First-principles data

crystal, symmetry, case, method, remark, result, experiment
AlVGe2, #160, pressurized to 20 GPa, DFT (PBEsol), -, density of states within about 0.2 eV of the Fermi level 1.288 states/eV per atom; mean Fermi velocity 3.026 10⁵ m/s, -
TaW2Mo2, #12, "biaxial ε_∥ = -0.8%, (001) plane", DFT (r2SCAN), -, "density of states within about 0.2 eV of the Fermi level 0.410 states/eV per atom; energy relative to the unstrained cell 2.861 meV/atom; mean in-plane stress, positive in tension -3.555 GPa", -
MgAl2CGe, #156, pressurized to 4.5 GPa, DFT (r2SCAN), -, density of states within about 0.2 eV of the Fermi level 0.120 states/eV per atom, -
PtNi3, Pmmm, "+2.4% uniaxial strain along [010], other dimensions held", DFT (PBE), -, density of states within about 0.2 eV of the Fermi level 1.577 states/eV per atom; spin polarisation near the Fermi level -70.98 %; largest spin moment on one atom 0.683 μB, -
PtCo, #12, -, DFT (PBEsol), -, density of states within about 0.2 eV of the Fermi level 0.987 states/eV per atom; mean Fermi velocity 3.185 10⁵ m/s; spin polarisation near the Fermi level -64.82 %; largest spin moment on one atom 1.954 μB, "PtCo (P4/mmm): ordered moment = 1.7 μB (powder, for Co, neutron diffraction)"
PbPtAs2, #160, pressurized to 4 GPa, DFT (PBE), -, density of states within about 0.2 eV of the Fermi level 0.450 states/eV per atom; mean Fermi velocity 6.043 10⁵ m/s, -
NbWO4, #65, uniaxial [100] strain of +0.75%, DFT (PBEsol), -, "density of states within about 0.2 eV of the Fermi level 0.475 states/eV per atom; energy relative to the unstrained cell 1.157 meV/atom; uniaxial stress, positive in tension 4.586 GPa", -
La2BiAlO6, #123, -, LAK, doubtful, density of states within about 0.2 eV of the Fermi level 0.239 states/eV per atom, -
AgAl4, #187, "biaxial ε_∥ = -2%, (11-20) plane", DFT (PBEsol), -, "density of states within about 0.2 eV of the Fermi level 0.376 states/eV per atom; energy relative to the unstrained cell 6.755 meV/atom; mean in-plane stress, positive in tension -3.190 GPa", -
AlPSe2Te2, -, sheet, DFT (PBEsol), -, density of states within about 0.2 eV of the Fermi level 0.396 states/eV per atom, -
MnRhNiSn, #216, pressurized to 20 GPa, DFT (PBE), -, density of states within about 0.2 eV of the Fermi level 0.678 states/eV per atom; mean Fermi velocity 4.238 10⁵ m/s; spin polarisation near the Fermi level -32.32 %; largest spin moment on one atom 3.594 μB, -
ScNbGe4, #22, using the ScNbSi4 cell parameters, DFT (r2SCAN), -, density of states within about 0.2 eV of the Fermi level 0.296 states/eV per atom, -